First-principles data

Crystal, Space group, System, Method, Remark, Result, measured
zirconium vanadium gallium nitride ZrV2GaN, "Cmcm, No. 63", -, PBEsol+DMFT, -, largest persistent d-electron local moment in the paramagnet 0.328 Bohr magnetons; largest instantaneous d-electron local moment 1.891 Bohr magnetons; quasiparticle mass renormalisation 1.351, -
low quartz (SiO2), -, at 1.5 GPa, LDA, -, volume 11.7 Å³ per atom, SiO2 (P3121) at ambient pressure: volume = 12.58 Å³/atom (diffraction)
CV2, "P-3m1, No. 164", -, r2SCAN+SOC, -, density of states within about 0.2 eV of the Fermi energy 0.416 states/eV per atom, -
scandium aluminum antimonide ScAl4Sb5, "I-4, No. 82", -, r2SCAN, doubtful, average electron effective mass 0.66 mₑ, -
HfNi5, Cmmm, on the lattice of HfPd5, PBEsol, -, density of states within about 0.2 eV of the Fermi energy 1.439 states/eV per atom; spin polarization ratio near the Fermi energy -24.15 %; largest single-site spin moment (m_max) 0.120 Bohr magnetons, -
NaAgF2, P63/mmc, -, PET-MAD-S 1.6 (machine-learned potential), -, volume 13.2 Å³ per atom, -
ordered AgIn0.5Ga0.5S2, "I-42m, No. 121", -, PET-OMat-S (machine-learned potential), -, heat of formation -0.47 eV per atom, -
ZrPtS2Se2, "P3m1, No. 156", on the lattice of TiPtS2Se2, r2SCAN-L, -, computed band gap E_g 0.25 eV, -
cesium copper selenide CsCuSe, "Cmcm, No. 63", +2.4% uniaxial strain along [100], r2SCAN+D4, -, volume 36.5 Å³ per atom, -
ordered PbSn2Se2.5Te0.5, "P3m1, No. 156", -, AK13, -, direction-averaged hole mass m_h (harmonic mean) 0.125 mₑ, -
silver thallium selenide AgTlSe2, "R-3m, No. 166", -, HSE06, -, softest optical mode frequency at q = 0 (negative if unstable) -66.04 cm⁻¹, -
WMo2, P-1, +1.5% biaxial strain in the (010) plane, PBEsol, without LO-TO splitting, highest Γ-point phonon frequency 259 cm⁻¹, -